Computed values

At the DFT (r2SCAN) level, Ni2MnFe [C2] (remark: doubtful) shows a volume of 12 Å³ per atom.
According to HSEsol, V2CoRu [P4/mmm] has a volume of 12 Å³ per atom.
According to DFT (r2SCAN), TiMo2NbC4 [C2/m] has a volume of 10 Å³ per atom.
According to SevenNet-l3i5 (machine-learned potential), Si3Te4 [C2/m] has a volume of 27 Å³ per atom.
According to r2SCAN+D4, orthorhombic antiperovskite Sr3SiO has a volume of 25 Å³ per atom. Experiment gives it a volume of 25.54 Å³/atom (diffraction).
According to DFT (PBEsol), TaPt [Pmma] has a volume of 16 Å³ per atom.
At the DFT (PBEsol) level, MgLa2HfO6 [R-3] shows a volume of 13 Å³ per atom.
At the MACE-MPA-0 (machine-learned potential) level, Zn3Al [P4/mmm] shows a volume of 16 Å³ per atom.
At the hybrid DFT (HSE06) level, Al5P2Sb3 [Imm2] shows a volume of 25 Å³ per atom.
At the PET-MAD-S 1.6+D3(BJ) (machine-learned potential) level, FrYS2 [R-3m] shows a volume of 30 Å³ per atom.
At the DFT (PBEsol) level, Ni6Zn2N [Fm-3m] shows a volume of 10 Å³ per atom.
According to DFT (r2SCAN), LaScZn8Ga4 [C2/m] has a volume of 17 Å³ per atom.
According to DFT (PBEsol), Ni5Si [Pmmn] has a volume of 10 Å³ per atom.
At the r2SCAN+D3(BJ) level, SrPdZn [Pnma] shows a volume of 22 Å³ per atom.
According to DFT (r2SCAN), FePt2Mn [Cmmm] has a volume of 15 Å³ per atom.
According to MACE-MPA-0 (machine-learned potential), MgHg2STe2 [Cm] has a volume of 33 Å³ per atom.
At the DFT (PBEsol) level, Y3NiLi2Al3 [P-62m] shows a volume of 20 Å³ per atom.
At the PBEsol+U level, CdSnO3 [R-3c] shows a volume of 12 Å³ per atom.
According to DFT (PBEsol), Ca2Mg3Au2Ga [Cm] has a volume of 22 Å³ per atom.
At the DFT (PBEsol) level, CaAg2Sn2 [Fmmm] shows a volume of 24 Å³ per atom.
According to DFT (r2SCAN), InAl4P3As2 [Imm2] has a volume of 22 Å³ per atom.
According to CHGNet 0.3.0 (machine-learned potential), FePdNi4 [C2/m] has a volume of 12 Å³ per atom.
At the DFT (PBEsol) level, Co2PdNi3 [C2/m] shows a volume of 11 Å³ per atom.
According to PET-OMAD-S (machine-learned potential), TlInCuCl2Br2 [Cmcm] has a volume of 25 Å³ per atom.